Calculated properties

PBE+D4 run on AuSSbSe in No. 160 (remark: doubtful: it includes the strain energy of another functional's geometry) finished: formation energy from the elements = 0.08 eV per atom
HSE06@PBE run on H2Mg2O5Si in No. 44, +1% isotropic strain within the (001) plane finished: computed bandgap energy = 6.17 eV
WC run on Cd4Mg2S3Se3 in No. 156, pressure: 8 GPa finished: hole effective mass (harmonic mean over directions) = 0.376 m0
WC run on L10 iron palladium in No. 123 finished: D(E) averaged from about 0.2 eV below to about 0.2 eV above EF = 0.647 states/eV per atom, ⟨vF⟩ = 4.900 10⁵ m/s, spin polarization near the Fermi level = -60.74 %, max. atomic spin moment ms = 2.935 μ_B [measured: ordered moment 3.01 μB (for Fe, extrapolated from room temperature to 0 K, by neutron diffraction)]
DFT-LDA run on AlGaIn3N8Y3 in No. 8, +2.4% [001] uniaxial strain, lateral dimensions fixed finished: computed bandgap energy = 1.00 eV
GGA-PBE run on Sn3SiC4 in P-43m, +0.5% biaxial strain in the (001) plane (remark: doubtful: the k-points may have missed a band edge, or a crossing of bands) finished: electron effective mass m* = 0.45 m0
GGA-PBE run on CoNiPt2V4 in No. 6 finished: mean distance between the V site and its first-shell neighbors = 2.626 Å
r2SCAN meta-GGA run on CdIn2Se4 in P-42m, +0.5% biaxial strain in the (001) plane finished: ε⊥ (normal to the (001) plane) = -0.579 %
GGA-PBE run on Mo2Se3Te, two-dimensional crystal finished: average in-plane Young's modulus Y2D = 96.22 N/m
GGA-PBE run on Al2LuO6Y in No. 164, -0.8% isotropic strain within the (10-10) plane finished: electron effective mass m* = 0.38 m0
PBE0@PBE run on MoSSe in No. 164 finished: computed bandgap energy = 1.67 eV [measured: MoSSe (P3m1): optical gap 1.68 eV (film, 1 layer, photoluminescence)]
HSE06@PBE run on HgMgS2 in No. 186 finished: computed bandgap energy = 1.73 eV
r2SCAN+D3(BJ)-ATM run on Mo3ReS8 in No. 187, pressure: 3 GPa finished: D(E) averaged from about 0.4 eV below to about 0.4 eV above EF = 0.247 states/eV per atom
r2SCAN meta-GGA run on Ga4N3P in No. 156 finished: formation energy from the elements = -0.43 eV per atom
RPBE run on Ni3RuSi8 in No. 65 finished: D(E) averaged from about 0.4 eV below to about 0.4 eV above EF = 0.264 states/eV per atom
r2SCAN meta-GGA run on Mg2SnSiN4 in C2, at 4 GPa finished: largest Mg–ligand distance in the first coordination shell = 2.096 Å, volume change = -2.365 %